Calculated properties

Crystal, Symmetry, System, Method, Result, observed
uranium digermanide, Cmmm, under biaxial strain of +1.5% in the (100) plane, LDA, theoretical electronic band gap 0.00 eV, "unstrained UGe2 (Cmmm): band gap 0 eV (a metal, no gap)"
Zn2AlO4, I4/mmm, -, SevenNet-l3i5 (machine-learned potential), lowest zone-center optical phonon frequency (negative if imaginary) -198.5 1/cm, -
Ba2FeTaO6, Fm-3m, spins parallel, LDA+U, largest local magnetic moment (spin contribution) 4.342 μ_B, -
NbMo8, I4/mmm, -, HSEsol, electronic DOS in a window of about ±0.2 eV centered on the Fermi energy 0.398 states/eV per atom, -
SrNbS3, Pm-3m, -, HISS, electronic DOS in a window of about ±0.2 eV centered on the Fermi energy 0.222 states/eV per atom, -
lithium iron(III) oxide, I4_1/amd, +−+− spin arrangement, LDA, total magnetic moment per atom 0.00 μB/atom, -
ScPO4, P6222, -, PBEsol, volume 17.8 Å3/atom, ScPO4 (I41/amd): volume 10.43 Å³/atom (diffraction)
manganese carbodiimide, R-3m, -, SevenNet-l3i5 (machine-learned potential), ΔHf -0.08 eV per atom, -
Cu3SiTe4, I-42m, -, TM, electronic DOS in a window of about ±0.2 eV centered on the Fermi energy 0.461 states/eV per atom, -
SnMo2Se8, P-3m1, -, rev-vdW-DF2, ΔHf 0.04 eV per atom, -
lutetium oxide, Cmcm, under biaxial strain of -3% in the (010) plane, PBEsol, reflectivity R(λ = 589 nm) 16.36 %; n at 589 nm 2.359; optical extinction coefficient at a wavelength of 589 nm 0.000; n at 193 nm 2.713; optical extinction coefficient at a wavelength of 193 nm 0.787, unstrained Lu2O3 (Ia-3): refractive index 1.91 (ceramic)
NaCl-type yttrium antimonide, -, -, r²SCAN, crystallographic density Dx 5.838 g cm⁻³; mean distance to the closest neighbouring atom 3.106 Å; unit-cell parameter a 6.212 Å; Sb-site bond length averaged over the 6 nearest neighbours 3.106 Å, "density 5.97 g/cm³ (cubic), a = 6.165 Å (NaCl type)"